At the PET-OMat-S (machine-learned potential) level, ordered ZrGa$_{0.75}$Al$_{0.25}$ (Pmm2) shows a shear modulus (Hill average) of 58.47 GPa, a Young's modulus (Hill average) of 148.4 GPa, a Poisson's ratio (Hill average) of 0.269, a longitudinal speed of sound in a polycrystal of 5.396 km/s, a transverse speed of sound in a polycrystal of 3.033 km/s and an elastic Debye temperature of 372.5 K.
According to SevenNet-l3i5 (machine-learned potential), SrNiAgSi (R3m) has a shear modulus (Hill average) of 28.38 GPa, a Young's modulus (Hill average) of 74.11 GPa, an elastic constant C11 of 125.8 GPa, an elastic constant C12 of 54.39 GPa, an elastic constant C13 of 41.17 GPa and an elastic constant C33 of 73.63 GPa.
According to r²SCAN, perovskite-type Mn$_4$C (remark: doubtful) has a shear modulus (Hill average) of 39.89 GPa, a Young's modulus (Hill average) of 106.5 GPa, an elastic constant C11 of 131.8 GPa, an elastic constant C12 of 95.12 GPa, an elastic constant C44 of 66.63 GPa and a Poisson's ratio (Hill average) of 0.335.
At the r²SCAN level, wurtzite HgTe shows a shear modulus (Hill average) of 13.32 GPa, a Young's modulus (Hill average) of 35.94 GPa, an elastic constant C11 of 58.37 GPa, an elastic constant C12 of 33.71 GPa, an elastic constant C13 of 25.27 GPa and an elastic constant C33 of 70.83 GPa. Experiment gives HgTe (F-43m) a shear modulus of 14.7 GPa and a Young's modulus of 39.4 GPa (290 K, Hill average from single-crystal stiffnesses).